Calculated properties

rhombohedral Bi2Te3 (space group R-3m, no. 166), +1.6% equibiaxial strain in (0001) by DFT-LDA => average volume per atom 34 Å^3/atom [observed: unstrained Bi2Te3 (R-3m): volume 33.87 Å³/atom (diffraction)]
ScSbSe2Te2, freestanding sheet by PET-MAD-S 1.6 (machine-learned potential) => ΔH_f -0.6 eV per atom
TiSSe, sheet by DFT (PBEsol) => E_vac − E_F 5.5 eV
cubic CoPd (space group Pm-3m, no. 221) by DFT-LDA => magnetic moment 1.1 μB/atom [observed: CoPd (phase not stated): saturation moment per atom 1.16 μB]
tetragonal TiRuIrAl (space group P4mm, no. 99), at a pressure of 9 GPa by r2SCAN meta-GGA => computed bandgap 0.0 eV
zincblende MgTe by GW (G0W0@PBEsol) => computed E_g^dir 3.588 eV [observed: band gap 3.6 eV]
monoclinic YScAl4N6 (space group Cm, no. 8), -1.5% equibiaxial strain in (001) by DFT (PBE) => electron effective mass m* 0.44 mₑ
Na2HCl (space group R-3m), -1.6% biaxial strain in the (0001) plane by DFT (PBEsol) => strain along the (0001) plane normal 0.929 %
hexagonal CaSeO4 (space group P6_222, no. 180) by PW91 (remark: doubtful: it includes the strain energy of another functional's geometry) => ΔH_f -1.7 eV per atom [observed: CaSeO4 (phase not stated): formation enthalpy -265.25 kcal/mol (298 K)]
rock-salt ScN (space group Fm-3m), +1% biaxial strain in the (001) plane by DFT (PBE) => D_calc 4.185 g cm⁻³, ⟨d_NN⟩ 2.247 Å, minimum first-shell distance around N 2.247 Å, distance from nitrogen to the furthest atom in its first coordination sphere 2.282 Å, strain along the (001) plane normal -0.536 % [observed: unstrained ScN (cubic, Fm-3m): density 4.21 g/cm³ (theoretical (fully dense) density)]
monoclinic GaIn2BN4 (space group Cm, no. 8), at a pressure of 2 GPa by DFT (PBE) => distance from nitrogen to the furthest atom in its first coordination sphere 2.129 Å, relative change in volume ΔV/V_0 -1.472 %
rhombohedral BaMgSeTe (space group R3m, no. 160), same cell size and shape as BaMgSTe by optB86b-vdW => computed E_g^dir 1.816 eV
NbS2 (space group P-3m1), +1% biaxial strain in the (0001) plane by GFN1-xTB (tight binding) => DOS near E_F (about ±0.2 eV) 1.149 states/eV per atom, average v_F 1.968 10⁵ m/s, mean in-plane stress (negative in compression) 1.222 GPa
trigonal WMoSe3Te (space group P3m1, no. 156), -4.5% axial strain in the [1-100] direction by rev-vdW-DF2 => average volume per atom 21 Å^3/atom
antifluorite Na2Se, +2% equibiaxial strain in (110) by DFT (PBEsol) => total energy per atom referenced to zero strain 2.320 meV atom⁻¹, mean in-plane stress (negative in compression) 0.972 GPa
cubic K2AgLuCl6 (space group Fm-3m, no. 225), at a pressure of 4 GPa by DFT (PBE) => computed bandgap 3.5 eV
tetragonal LiCaMg2 (space group P4/mmm, no. 123), +1.2% equibiaxial strain in (001) by DFT (PBEsol) => average volume per atom 26 Å^3/atom
trigonal SnGe6Pb (space group P3m1, no. 156), +2.25% equibiaxial strain in (0001) by DFT-LDA (remark: doubtful) => total energy per atom referenced to zero strain 9.405 meV atom⁻¹
orthorhombic YHf2Nb (space group Pmm2, no. 25) by PET-OMAD-S (machine-learned potential) => bulk elastic modulus 86 GPa
tetragonal Nb8Ni2SnSi (space group P422, no. 89), (110) biaxial strain, ε_∥ = +2.25%, ε_⊥ = 0 by vdW-DF => DOS near E_F (about ±0.4 eV) 0.944 states/eV per atom
tetragonal LiCuFeF4 (space group P4_122, no. 91) by PBE+U => average volume per atom 13 Å^3/atom
monoclinic Hg2ZnSe3 (space group C2, no. 5) by PBE+D3(BJ) => computed bandgap 0.7 eV
trigonal VHfTaS6 (space group P3m1, no. 156), uniaxially strained by +2% along [1-100], zero transverse strain by DFT (PBE) => computed bandgap 0.0 eV
Hf3TaTi2N6 (space group C2/m) by r2SCAN meta-GGA => Ta-site bond length averaged over the 6 nearest neighbours 2.219 Å
trigonal HfSi5C5Sn (space group P3m1, no. 156) by r2SCAN meta-GGA => computed bandgap 0.0 eV
CuGaI4 (space group I-4), +1.5% biaxial strain in the (001) plane by PET-OMAD-S (machine-learned potential) => average volume per atom 36 Å^3/atom [observed: unstrained CuGaI4 (I-4): volume 35.91 Å³/atom (diffraction)]
orthorhombic NbSi (space group Cmmm, no. 65) by DFT-LDA => DOS near E_F (about ±0.2 eV) 0.513 states/eV per atom, average v_F 7.269 10⁵ m/s
Al2B3N5 (space group R3m), +3% uniaxial strain along [0001] by DFT (PBEsol) => unit-cell edge length a 2.773 Å, c-axis lattice parameter 35.33 Å, D_calc 3.312 g cm⁻³, ⟨d_NN⟩ 1.645 Å, minimum first-shell distance around B 1.550 Å, distance from boron to the furthest atom in its first coordination sphere 1.693 Å
trigonal SbB2P3 (space group P3m1, no. 156), same cell size and shape as GaB2P3 by DFT (PBE) => DOS near E_F (about ±0.2 eV) 0.341 states/eV per atom
rhombohedral Bi2InSbTe6 (space group R3m, no. 160) by PBE+D3(BJ) (remark: doubtful) => DOS near E_F (about ±0.2 eV) 0.063 states/eV per atom
tetragonal Cd2HgTe3 (space group I-4m2, no. 119), -1.6% equibiaxial strain in (001) by DFT (PBEsol) (remark: without LO-TO splitting) => highest phonon wavenumber at q = 0 (without LO–TO splitting) 152 cm^-1
trigonal SnPt2S3Se3 (space group P3m1, no. 156) by r²SCAN+D3(BJ) => average volume per atom 21 Å^3/atom